DFT results

monoclinic ordered In₀.₆Ga₀.₄Sb in Cm by DFT-r2SCAN → cell parameter a 7.808 Å, lattice parameter b 22.62 Å, lattice parameter c 4.524 Å
cubic V₃Co in Pm-3n, substitutional palladium impurity at the cobalt site, substituted fraction x = 1/8 by DFT-r2SCAN → cell parameter a 4.637 Å, mean distance between the dopant and its 12 nearest neighbours 2.647 Å, lattice volume change on a per-atom basis 1.404 %
orthorhombic ZrGeSiN₄ in I2₁2₁2₁, substitutional bismuth impurity at the germanium site, substituted fraction x = 1/4 by DFT-r2SCAN → cell parameter a 6.478 Å, lattice parameter b 6.904 Å, lattice parameter c 7.573 Å, mean distance between the dopant and its 4 nearest neighbours 2.220 Å, lattice volume change on a per-atom basis 8.059 %
orthorhombic Cs₂Li₃GaO₄ in Ibam, substitutional manganese impurity at the lithium site (site 2 of 2), substituted fraction x = 1/12 by DFT-r2SCAN → cell parameter a 5.061 Å, lattice parameter b 10.13 Å, lattice parameter c 11.97 Å, mean distance between the dopant and its 4 nearest neighbours 2.111 Å, lattice volume change on a per-atom basis 3.261 %
Na2H4NiSe2O10 in P-1 by DFT-HSE06 → cell parameter a 5.527 Å, lattice parameter b 5.967 Å, lattice parameter c 7.245 Å [measured: a = 5.912, b = 7.182, c = 5.511 Å (structure determination, on the paper's own axes)]
trigonal Ag₃Al₅ in P3m1 by DFT-r2SCAN → cell parameter a 2.910 Å, lattice parameter c 35.82 Å
PtOF2, sheet by DFT-HSE06 → cell parameter a 4.906 Å, lattice parameter b 4.955 Å, out-of-plane distance between the outermost atoms 5.699 Å
hexagonal BaAuGe in P6₃/mmc by DFT-r2SCAN → cell parameter a 4.466 Å, lattice parameter c 9.792 Å
beta-MoGe₂ in I4/mmm, substitutional lead impurity at the molybdenum site, Pb doping level: 6.25% by DFT-r2SCAN → cell parameter a 3.354 Å, lattice parameter c 8.275 Å, mean distance between the dopant and its 10 nearest neighbours 2.902 Å, lattice volume change on a per-atom basis 3.143 %
rhombohedral HfGe₄SiN₈ in R3m by DFT-r2SCAN → cell parameter a 5.888 Å, lattice parameter c 14.39 Å
PtNi7Ge8 in Cm, Co substituting for Ni (site 4 of 5), 1 in 14 by DFT-r2SCAN → cell parameter a 10.74 Å, lattice parameter b 6.927 Å, lattice parameter c 5.880 Å, mean distance between the dopant and its 10 nearest neighbours 2.569 Å, lattice volume change on a per-atom basis -0.301 %
orthorhombic V₃Cu₂ in Fmmm by DFT-r2SCAN → cell parameter a 4.267 Å, lattice parameter b 4.268 Å, lattice parameter c 13.82 Å, D_calc 7.386 g/cm3, average distance from each atom to its closest neighbor 2.518 Å, avg. distance from Cu to its 14 NNs 2.702 Å
monoclinic Cs₂BaSn₂Te₄ in C2/m by DFT-r2SCAN → cell parameter a 19.64 Å, lattice parameter b 4.566 Å, lattice parameter c 9.799 Å
trigonal RhPt₄Cu₇ in P-3m1, substitutional aluminum impurity at the platinum site (site 2 of 2), Al doping level: 6.25% by DFT-r2SCAN → cell parameter a 2.683 Å, lattice parameter c 25.30 Å, mean distance between the dopant and its 12 nearest neighbours 2.656 Å, lattice volume change on a per-atom basis -0.411 %
ZrSn3S8 in P3m1, Pb substituting for Sn (site 3 of 3), 11.1% Pb by HSE06+D3 → cell parameter a 3.663 Å, lattice parameter c 24.36 Å, mean distance between the dopant and its 6 nearest neighbours 2.635 Å, lattice volume change on a per-atom basis 0.503 %
rhombohedral Nb₂V₃Fe in R-3m, substitutional cobalt impurity at the iron site, substituted fraction x = 1/4 by DFT-r2SCAN → cell parameter a 5.008 Å, lattice parameter c 11.99 Å, mean distance between the dopant and its 6 nearest neighbours 2.488 Å, lattice volume change on a per-atom basis -0.042 %
rutile HfO₂ by DFT-r2SCAN → cell parameter a 4.817 Å, lattice parameter c 3.206 Å
Cd6SSe2Te3 in Pmm2, Cl substituting for Se, 1 in 4 by DFT-r2SCAN → cell parameter a 4.494 Å, lattice parameter b 13.56 Å, lattice parameter c 6.256 Å, mean distance between the dopant and its 4 nearest neighbours 2.842 Å, lattice volume change on a per-atom basis 1.551 %
orthorhombic ordered In₀.₂₅Ga₀.₇₅P₀.₅As₀.₅ in Pmm2 by DFT-r2SCAN → cell parameter a 3.996 Å, lattice parameter b 4.008 Å, lattice parameter c 11.38 Å
LN-type ZnSnO₃, substitutional sodium impurity at the tin site, Na doping level: 12.5% by DFT-r2SCAN → cell parameter a 5.266 Å, lattice parameter c 14.10 Å, mean distance between the dopant and its 6 nearest neighbours 2.264 Å, lattice volume change on a per-atom basis 0.400 %
CuSe₂, slab cut parallel to the (10-10) plane, thickness ≈ 10 Å by DFT-PBEsol → cell parameter a 3.789 Å, lattice parameter b 9.701 Å, average distance from each atom to its closest neighbor 2.405 Å, out-of-plane distance between the outermost atoms 8.633 Å
MgBeZn2O4 in I-42m, Au substituting for Mg, 1 in 4 by DFT-r2SCAN → cell parameter a 4.474 Å, lattice parameter c 8.447 Å, mean distance between the dopant and its 4 nearest neighbours 2.194 Å, lattice volume change on a per-atom basis 1.904 %
cubic Rb₂MnCl₆ in Fm-3m, substitutional oxygen impurity at the chlorine site, substituted fraction x = 1/24 by DFT-r2SCAN → cell parameter a 9.881 Å, mean shortest interatomic distance from the doping site 1.639 Å, lattice volume change on a per-atom basis -0.698 %
tetragonal Hf₅In in P4/mmm, substitutional scandium impurity at the hafnium site (site 3 of 3), substituted fraction x = 1/20 by DFT-r2SCAN → cell parameter a 3.133 Å, lattice parameter c 13.64 Å, mean distance between the dopant and its 12 nearest neighbours 3.168 Å, lattice volume change on a per-atom basis 0.211 %